Simulation summary

We ran SevenNet-0 (machine-learned potential) on Ba2Cu2Cd2O5 (#12) and found that its bulk modulus is 78 GPa.
When TiVO4 (#119) is calculated with LAK, the density of states within about 0.2 eV of the Fermi level is 0.544 states/eV per atom, the spin polarisation near the Fermi level is 100 % and the largest spin moment on one atom is 1.052 μB.
When Li9NS3 (#221) is calculated with DFT-PBEsol, the formation energy is -1.08 eV per atom.
When triiron aluminide (Fe3Al) (#225) is calculated with DFT-PBEsol, the net magnetic moment is 1.46 μB per atom. Experiment gives it a saturation moment per atom of 1.3 μB.
When ordered SnTe0.125Se0.875 (#8) is calculated with rev-vdW-DF2 (remark: doubtful), the mean electron effective mass is 0.17 electron masses.
When GaAlNSb (#10) is calculated with DFT-r2SCAN, the mean distance from the N site to its 4 nearest neighbours is 2.166 Å.
We ran DFT-r2SCAN on Pt2Ni3Pb4 (P3m1) (-0.75% biaxial strain in the (0001) plane) and found that its strain normal to the (0001) plane is 0.534 %.
We ran WC on VSi (#198) and found that its density of states within about 0.2 eV of the Fermi level is 0.497 states/eV per atom.
We ran DFT-HSE06 on EuAuTeF (#129) and found that its volume is 22.3 Å³ per atom.
We ran PET-MAD-S 1.6 (machine-learned potential) on Pd5Ag2As (I4/mmm) (remark: doubtful: it relaxed to a cell whose proportions differ from the given one's by over 8%) and found that its bulk modulus is 137 GPa.
When WTiO4 (I41md) (+2.4% biaxial strain in the (001) plane) is calculated with PET-MAD-S 1.6 (machine-learned potential), the volume is 11.2 Å³ per atom.
When RbCoSe2 (C2/c) is calculated with DFT-HSE06, the computed band gap is 0.00 eV.
When vanadium monoselenide (VSe) (#194) (-2.4% (10-10) biaxial strain) is calculated with DFT-r2SCAN (remark: not the ground state), the volume is 18.7 Å³ per atom. In the lab, unstrained VSe (P63/mmc) shows a volume of 16.59 Å³/atom (diffraction).
We ran HSEsol on B2 plutonium monosulfide and found that its net magnetic moment is 2.96 μB per atom.
When Sc3Al (#221) is calculated with DFT-HSE06, the computed band gap is 0.00 eV.
We ran DFT-PBEsol on SrCaS2O8 (#148) (+1.6% axial strain in the [0001] direction) and found that its computed band gap is 6.04 eV.
When C10HgMn2O10 (#2) (at 4.5 GPa) is calculated with DFT-r2SCAN, the hole mass (harmonic mean over directions) is 2.726 m_e.
We ran DFT-PBEsol on Be3HgZn3Se7 (#160) (at the lattice parameters of Be3HgZn3S7) and found that its computed smallest direct gap is 1.206 eV.
When Ta4Mo3 (#139) is calculated with EAM (force field) (remark: without LO-TO splitting), the highest zone-center phonon frequency is 216 cm⁻¹.
When ordered In0.5Al0.5As (#156) (at the lattice parameters of GaAlAs2) is calculated with evGW0@PBEsol, the computed band gap is 1.30 eV.
We ran DFT-HSE06 on Pt2NiRu3 (#160) (at the lattice parameters of Pt2NiAl3) and found that its density of states within about 0.2 eV of the Fermi level is 0.610 states/eV per atom.
When γ-Ge3N4 (Fd-3m) (-2.4% biaxial strain in the (110) plane) is calculated with PET-OMAD-S (machine-learned potential), the volume is 9.6 Å³ per atom.
We ran r2SCAN+D3(BJ) on β-gallium selenide (#194) (+1% axial strain in the [0001] direction) and found that its median energy of the optical transitions is 5.121 eV, its energy relative to the unstrained cell is 0.148 meV/atom and its uniaxial stress, positive in tension is 0.303 GPa.
When Ca2CrSbO6 (#12) is calculated with OFR2, the largest spin moment on one atom is 2.757 μB. Experimentally, Ca2CrSbO6 (P21/c) has an ordered moment of 2.6 μB (for Cr, low-temperature neutron powder diffraction).
When dry ice (carbon dioxide) (at 6 GPa) is calculated with r2SCAN+D3(BJ) (remark: doubtful), the hole mass (harmonic mean over directions) is 3.009 m_e.
When La2Sb2O4I3Br (#107) is calculated with r2SCAN+D3(BJ), the formation energy is -2.16 eV per atom.
We ran DFT-r2SCAN on Nb2CoIrNi8 (#115) and found that its formation energy is -0.23 eV per atom.
We ran rev-vdW-DF2 on Sc4PtZnAlGa (#160) and found that its density of states within about 0.2 eV of the Fermi level is 0.568 states/eV per atom.
When PbSnCdSe3 (P21/m) is calculated with DFT-HSE06, the computed band gap is 1.31 eV.
When In2MoWN6 (#146) is calculated with PBEsol+DMFT, the largest lasting moment of a d shell in the paramagnet is 0.000 μB and the largest instantaneous moment of a d shell is 1.658 μB.
When Zr4Nb4Mo (#139) is calculated with DFT-r2SCAN, the volume is 19.8 Å³ per atom.
When TiSn2Pt2Te10 (#156) is calculated with r2SCAN+rVV10, the density of states within about 0.4 eV of the Fermi level is 0.424 states/eV per atom.